Calculated properties

NaF5 [I41/amd]
functional: optB88-vdW
formation energy: -1.11 eV/atom

TiMnCoGa [F-43m], -2.4% biaxial strain parallel to (001), zero out-of-plane strain
functional: GGA-PBEsol
net magnetic moment: 0.23 μB/atom

Fe$_{7}$Sn$_{7}$F$_{34}$ [C2/m]
functional: MACE-MPA-0 (machine-learned potential)
remark: not the ground state
volume: 15.3 Å³/atom

YNiPb [P63/mmc]
functional: SevenNet-0 (machine-learned potential)
formation energy: -0.41 eV/atom

Cu$_{10}$AlIn [P-62m]
functional: SCAN+rVV10
remark: doubtful
refractive index at 589 nm: 1.045

C$_{4}$H$_{9}$NO$_{4}$Se [Pc], ε$_{biax}$ = -0.8% in the (001) plane
functional: PET-OMat-S+D3(BJ) (machine-learned potential)
volume: 9.5 Å³/atom

CdNi$_{2}$Br$_{6}$ [P-31m]
functional: PBEsol+DMFT
largest lasting moment of a d shell in the paramagnet: 1.878 μB
largest instantaneous moment of a d shell: 1.911 μB

vanadium(II) selenide [P6$_{3}$/mmc], uniaxial strain ε = +2.4% along [1-100]
functional: DFT-LDA
remark: not the ground state
density of states within about 0.2 eV of the Fermi level: 1.173 states/eV per atom
mean Fermi velocity: 2.078 10⁵ m/s
spin polarisation near the Fermi level: 62.72 %
largest spin moment on one atom: 2.066 μB

KHCl$_{2}$ [R-3m]
functional: HSE
elastic constant C33: 23.64 GPa
elastic constant C44: 1.35 GPa
Poisson's ratio (Hill average): 0.405
longitudinal speed of sound in a polycrystal: 3.142 km/s
transverse speed of sound in a polycrystal: 1.254 km/s
elastic Debye temperature: 133.9 K

ZrTiS$_{4}$ [P2/m], ε$_{biax}$ = +3% in the (100) plane
functional: HLE17
theoretical band gap: 0.65 eV

YPdGeSi [Cmcm], +1.5% biaxial strain in the (010) plane
functional: GGA-PBEsol
theoretical band gap: 0.00 eV

Zn$_{2}$HfZrN$_{4}$ [P2/m]
functional: GGA-PBEsol
mean distance from the Zn site to its 6 nearest neighbours: 2.263 Å

SrZrSb [I4/mmm], ε$_{biax}$ = +3.6% in the (001) plane
functional: DFT-LDA
volume: 28.8 Å³/atom

copper germanium sulphide [Imm2], at 10 GPa
functional: r²SCAN
lattice constant a: 3.611 Å
lattice constant b: 10.77 Å
lattice constant c: 5.123 Å
density: 4.933 g/cm³
mean distance to the nearest neighbour: 2.181 Å
shortest distance from S to its first shell of neighbours: 2.160 Å
experiment: Cu2GeS3 (low-temperature) at ambient pressure: density 4.46 g/cm³

Be$_{4}$CdSnS$_{6}$ [P2/m]
functional: HSE
remark: doubtful: it relaxed to a cell whose proportions differ from the given one's by over 8%
theoretical band gap: 1.30 eV

V$_{2}$Sn$_{3}$Te$_{10}$ [C2/m]
functional: rVV10
net magnetic moment: 0.13 μB/atom

Ni$_{8}$PdAu$_{3}$ [P-6m2]
functional: EAM (force field)
remark: without LO-TO splitting
highest zone-center phonon frequency: 238 cm-1

Pd$_{2}$NiSn$_{4}$ [R-3m]
functional: GGA-PBEsol
volume: 19.9 Å³/atom

Ta$_{5}$Ru [C2/m], ε$_{biax}$ = -1% in the (001) plane
functional: r²SCAN
volume: 17.0 Å³/atom

stannite CZGeSe [I-42m]
functional: GGA-PBEsol
volume: 21.5 Å³/atom
experiment: volume 21.73 Å³/atom (diffraction)

CrAl$_{2}$S$_{4}$ [P-1]
functional: r²SCAN
net magnetic moment: 0.00 μB/atom

Cs3KRb2Te6 [Imm2, No. 44]
functional: SevenNet-l3i5 (machine-learned potential)
remark: doubtful: it relaxed to a cell whose proportions differ from the given one's by over 8%
lowest optical phonon at the zone centre (negative if imaginary): 24.29 cm⁻¹

SrBi$_{2}$O$_{6}$ [P-31m]
functional: r²SCAN
lattice constant a: 5.586 Å
lattice constant c: 5.367 Å
density: 6.888 g/cm³
mean distance to the nearest neighbour: 2.168 Å
experiment: a = 5.541, c = 5.34 Å (diffraction)

LaSO [Cmce], ε$_{biax}$ = -1.2% in the (010) plane
functional: PBE0@PBE
theoretical smallest direct gap: 4.021 eV